[HSE06] orthorhombic Cu2HgPbS2Te2 [No. 42]: formation energy = -0.21 eV per atom
[r2SCAN] cubic LiTaPtHg intermetallic [No. 216]: electron effective mass = 1.93 electron masses
[MACE-MPA-0 (machine-learned potential)] orthorhombic FeCoNi4 intermetallic [No. 25]: volume = 11.1 Å³ per atom
[HSE12s] rutile-type zirconium oxide, (001) in-plane biaxial strain of +3%, no out-of-plane cell relaxation: theoretical smallest direct gap = 5.356 eV; vs expt.: unstrained ZrO2 (monoclinic, P21/c): smallest direct gap = 5.3 eV (electron energy loss spectroscopy)
[PBEsol] V6Mo3Al2Zn [Immm]: bulk modulus = 197 GPa
[PBEsol] orthorhombic silver scandium gold silicide AgScAu2Si2 [No. 38]: theoretical band gap = 0.00 eV
[PBEsol] tetragonal dititanium carbide [No. 136]: phonon-limited resistivity at 300 K = 25.3 μΩ cm
[BEEF-vdW] LiInMn2Sn2 [Imma]: formation energy = 0.03 eV per atom
[PBEsol] InAl4PAs4 [R3m], +3% biaxial strain in the (0001) plane: volume = 24.4 Å³ per atom
[r2SCAN] orthorhombic CaAuCu intermetallic [No. 44]: density of states within about 0.2 eV of the Fermi level = 0.349 states/eV per atom
[HISS] Ca4Ir2InGaN2 [I4/mmm]: density of states within about 0.4 eV of the Fermi level = 0.371 states/eV per atom, highest zone-centre vibration of the computed cell = 810.4 cm⁻¹
[PBEsol] monoclinic lead tin telluride PbSn5Te6 [No. 12]: shear modulus (Hill average) = 29.87 GPa, Young's modulus (Hill average) = 73.84 GPa, Poisson's ratio (Hill average) = 0.236, longitudinal speed of sound in a polycrystal = 3.541 km/s, transverse speed of sound in a polycrystal = 2.082 km/s, elastic Debye temperature = 217.6 K